When Pd$_8$Te (I4/mmm, #139) is calculated with r2SCAN, the net magnetization is 0.00 μB per atom.
We ran r2SCAN on CsLaRu4As4 (P4mm) and found that its average volume per atom is 22.0 Å³ per atom.
We ran HSE06 on SrAl4O7 (C2/c) and found that its calculated smallest direct gap is 5.54 eV. Experimentally, SrAl4O7 (C2/c) has an optical gap of 5.11 eV (powder, doped with 15% Dy3+, combustion synthesis, UV absorption).
We ran r2SCAN on the (10$\bar{1}$1) surface plane of Ni$_2$Y (P6/mmm, #191) and found that its workfunction is 3.75 eV.
We ran r2SCAN on the (10$\bar{1}$1) surface plane of Mg$_{12}$Se$_{13}$Te$_{13}$Tl$_2$Zn$_{12}$ (R3, #146) and found that its surface energy σ is 0.41 J m⁻².
When Fe3Co4Zn (I41/amd) is calculated with r2SCAN, the net magnetization is 1.83 μB per atom.
When orthorhombic MgGeN2 (Pna21) is calculated with r2SCAN, the compression modulus is 162 GPa.
We ran r2SCAN+rVV10 on Sn3Sb2Te3 (R3m) and found that its energy of exfoliation is 34.5 meV Å⁻² and its exfoliation energy without dispersion correction is 17.9 meV Å⁻².
We ran HSE06 on beta-NaVO3 (Pnma) and found that its calculated smallest direct gap is 4.75 eV. In the lab, NaVO3 (C2/c) shows a band gap of 3.1 eV (powder, 295 K, diffuse reflectance).
We ran r2SCAN, of the electrons alone, at long wavelengths on CeHf$_7$O$_{16}$ (P1, #1) and found that its refractive index anisotropy (Δn) is 0.051 and its RI is 2.242.
When FNOSr$_3$ (P2$_1$/m, #11) is calculated with HSE06, the average volume per atom is 18.3 Å³ per atom.
When Ag$_6$O$_8$SSi (I4$_1$/amd, #141) is calculated with HSE06, the calculated smallest direct gap is 0.91 eV.
We ran HSE06 on Ca2Al2O5 (Ima2) and found that its calculated smallest direct gap is 5.34 eV, its ρ is 3.50 g/cm³ and its signed distance to the hull of all other phases (positive above) is 13 meV/atom. In experiments on Ca2Al2O5 (Ima2), the density is 3480 kg/m³ (orthorhombic, prepared at 2500 MPa, X-ray density).
When Cd$_3$F$_6$SSn (R3m, #160) is calculated with DD-r2SCANH with spin-orbit coupling, the calculated E$_{gap}$ is 3.54 eV.
We ran r2SCAN on the (1-11) surface of Ti8GeSi7 (P-1) and found that its ΔE_F* (r2SCAN) is -1.44 eV.
We ran r2SCAN on C$_3$NTaWZr$_2$ (P3m1, #156) (remark: with spin-orbit coupling) and found that its signed distance to the hull of all other phases (positive above) is 83 meV/atom.
We ran r2SCAN on BBiO$_3$ (Cc, #9) and found that its enthalpy of formation is -1.98 eV/atom.
When Bi$_4$O$_{11}$Pb$_2$Y$_2$ (P1, #1) is calculated with r2SCAN+U, the ρ is 7.90 g/cm³ and the signed distance to the hull of all other phases (positive above) is 61 meV/atom.
When GaNaO$_4$Si (R3, #146) is calculated with HSE06, the calculated E$_{gap}$ is 5.92 eV.
We ran DD-RSH-CAM with spin-orbit coupling on CuAlTeS (Cc) and found that its calculated E$_{gap}$ is 2.90 eV.
We ran HSE06 on rhombohedral CaO$_4$U and found that its calculated smallest direct gap is 4.22 eV, its ρ is 7.52 g/cm³ and its signed distance to the hull of all other phases (positive above) is -69 meV/atom. As measured, it has a density of 7.45 g/cm³.
When As$_2$LaSr$_3$Te (C2, #5) is calculated with r2SCAN, the average volume per atom is 31.6 Å³ per atom.
When the (010) surface of Cu2NiO4 (C2/c) is calculated with r2SCAN+U+rVV10 (remark: may be polar), the surface energy σ is 2.37 J m⁻².
When the (310) surface plane of O$_3$RbW (Pm$\bar{3}$m, #221) is calculated with r2SCAN+rVV10, the workfunction is 3.09 eV.
When Ti2Ta2AlC3 (R-3m) is calculated with r2SCAN, the enthalpy of formation is -0.83 eV/atom.
We ran r2SCAN on SiTe (R3m, #160) and found that its ρ is 5.08 g/cm³, its E$_{coh}$ per atom is 3.20 eV/atom and its DOS at the Fermi level is 0.013 per eV per atom.
When LiCu3AlSbO6 (P-6c2) is calculated with r2SCAN, the ρ is 5.54 g/cm³, the signed distance to the hull of all other phases (positive above) is 5 meV/atom and the E$_{coh}$ per atom is 4.68 eV/atom.
We ran r2SCAN on Co$_6$PbSc$_{12}$ (Im$\bar{3}$, #204) and found that its compression modulus is 77 GPa.
When S$_{21}$Ti$_{20}$ (Pmm2, #25) is calculated with r2SCAN+D3, the signed distance to the hull of all other phases (positive above) is 33 meV/atom and the DOS at the Fermi level is 0.13 per eV per atom.
We ran the study of adsorption in BEEF-vdW (on RPBE's structures) on the (011) surface plane of AlGaGe$_2$Pt$_4$ (Pm, #6) (slab: large) and found that its σ(E$_{ads}$) of CO from the BEEF-vdW ensemble is 0.13 eV.
We ran r2SCAN on BaS$_4$Zn$_3$ (P2, #3) and found that its average volume per atom is 24.6 Å³ per atom.
We ran r2SCAN on As$_2$Be$_2$Ra (P$\bar{3}$m1, #164) and found that its net magnetization is 0.00 μB per atom.